First-principles data

[PET-OMat-S (machine-learned potential)] trigonal ordered ZnS0.25Se0.75(11-20) surface (space group P3m1), 3.9 Å film: surface energy = 0.2 J/m2
[DFT (r2SCAN)] cubic SrAuP (space group P2_13) (remark: doubtful): electron effective mass = 0.54 m₀
[MACE-MPA-0 (machine-learned potential)] hexagonal Zr5Pb3 (space group P6_3/mcm), Sn replacing Pb (Sn_Pb), 1 in 12: energy of substitution = -0.8 eV
[hybrid DFT (HSE06)] monoclinic Ba3Zn2Sn2 (space group C2/m), neutral Sn self-interstitial (Sn_i), 28-atom cell: average DOS within approximately ±0.4 eV of the Fermi level = 0.458 states/eV per atom
[DFT (PBEsol)] hexagonal Mn3Cu4Ge2(10-10) surface (space group P-62m), 12.0 Å film: workfunction = 4.4 eV
[PET-OMat-S (machine-learned potential)] monoclinic Pd2Au2AgCu2 (space group C2/m): V/N = 15 Å³/atom
[hybrid DFT (HSE06)] tetragonal Pd9ZnBi2 (space group P4/mmm), Cd replacing Pd (Cd_Pd) (site 4 of 4), 5.56% Cd: average DOS within approximately ±0.4 eV of the Fermi level = 0.271 states/eV per atom
[PBEsol+DMFT] L12 TaRh3(111) surface, 6.7 Å film: largest paramagnetic-state d-shell local moment at long times = 0.111 μB, largest equal-time local magnetic moment of any d shell = 1.277 μB, mass enhancement factor = 1.152
[DFT (PBEsol)] monoclinic K2SrZn2S4 (space group C2/m), neutral Sr self-interstitial (Sr_i), 27-atom cell, from the pure elements: ΔEf = 0.7 eV
[DFT (PBEsol)] Rb2PdH4 (space group P42/mnm), (100) surface, 8.7 Å film: EA = 1.6 eV
[DFT (r2SCAN)] Ta5MoMn2Ga4C4 (space group P3m1), middle pair (remark: doubtful: the reference from which the result counts may be unsound): E(pair) − E(isolated defects) = 0.019 eV
[DFT (r2SCAN)] tetragonal Fe5Si(110) surface (space group P4/mmm), 7.9 Å film: average nearest-neighbor distance = 2.424 angstrom, z_max − z_min of the slab's atomic positions = 6.703 angstrom, smallest interatomic separation = 2.403 angstrom
[mBEEF] Ba5V5O14 (space group P-3m1), P substituting for V (site 2 of 3), 1 in 5 (remark: doubtful: it includes the strain energy of another functional's geometry): energy of substitution = 2.4 eV
[DFT (r2SCAN)] tetragonal CuAsO4(100) surface (space group I4_1md), 9.5 Å film: EA = 7.6 eV
[DFT-LDA] alpha-PbO2-type germanium oxide (space group Pbcn): V/N = 9 Å³/atom; vs experimental value: GeO2 (P42/mnm): volume 9.26 Å³/atom (diffraction)
[LDA+U] orthorhombic CaCuPtO4 (space group Imma), neutral vacancy on the Pt sublattice (V_Pt), 28-atom cell (remark: doubtful: the moment doesn't fit the electron count, so bands are partly filled on this k-mesh): total spin magnetic moment of the cell = 1.461 μB, maximum local spin moment = 0.320 μB